Simulation summary

* Cd3Nb (Pm-3m): DFT-r2SCAN lattice parameter along the a axis 4.278 Å, D_calc 9.121 g/cm³, mean nearest-neighbour (NN) spacing 3.025 Å [experimental value: a = 4.215 Å (diffraction)]
* IrCoTi8 (P21/m), +2.25% shear strain between [001] and [100]: DFT-r2SCAN mean nearest-neighbour (NN) spacing 2.617 Å, shortest Co nearest-neighbour distance 2.559 Å, distance from cobalt to the furthest atom in its first coordination sphere 2.584 Å
* Li2AgF3 (P-3m1): EV93 median optical transition energy 9.910 eV
* Hf4SnSe6Te4 (P3m1): OFR2 (remark: doubtful: it includes the strain energy of another functional's geometry) ΔE_f -1.03 eV per atom
* TaLiS3 (Pnma): DFT-PBEsol computed E_gap 0.28 eV
* Rh4FeSi2 (R-3m): DFT-PBEsol lattice parameter along the a axis 4.050 Å, lattice parameter c 19.89 Å, D_calc 9.231 g/cm³, mean nearest-neighbour (NN) spacing 2.433 Å
* Zn5MgSe2Te4 (P3m1): PET-OMat-S (machine-learned potential) ΔE_f -0.59 eV per atom
* Pt2SnS3Se3 (P3m1), -2.4% biaxial strain in the (0001) plane, other dimensions held: DD-RSH-CAM+SOC computed E_gap 1.06 eV
* GaMo2C MAX phase, -0.8% uniaxial strain along [0001]: PBEsol+DMFT long-time d-shell moment in the paramagnet (maximum over sites) 0.097 μB, largest instantaneous d-shell magnetic moment 1.746 μB, effective mass enhancement 1.096
* SrPbTeO6 (P312), on the lattice of SrSnTeO6: G0W0+BSE E_B of the lowest-lying direct exciton 0.663 eV, spectral position of the lowest-energy bright exciton 3.513 eV, BSE refractive index at 589 nm 1.972
* rhombohedral lanthanum gallium oxide (R-3c), +5.4% shear strain between [0001] and [1-100]: mBJ m_h* (harmonic average over directions) 1.391 m_0
* GaPt2Mg2 (Immm): PET-MAD-S 1.6 (machine-learned potential) (remark: without LO-TO splitting) maximum zone-center phonon frequency (no LO-TO splitting) 296 cm-1
* Al2GaScO6 (P-3m1): SevenNet-l3i5+D3(BJ) (machine-learned potential) bulk modulus B_0 208 GPa
* MnEu2H6 (P-3m1): DFT-PBEsol N(E) within ~0.2 eV of E_F 1.558 states/eV per atom, spin polarisation in the vicinity of the Fermi level 91.34 %, G_Hill 39.93 GPa, Young's modulus (Voigt–Reuss–Hill average) 99.50 GPa, C11 137.7 GPa, C12 35.38 GPa
* Ba5AuZn4 (P4/mmm), -1.5% uniaxial strain along [100]: BEEF-vdW N(E) within ~0.2 eV of E_F 0.906 states/eV per atom
* SnHg2S2Te (I4/mmm): DFT-HSE06 computed E_gap 0.00 eV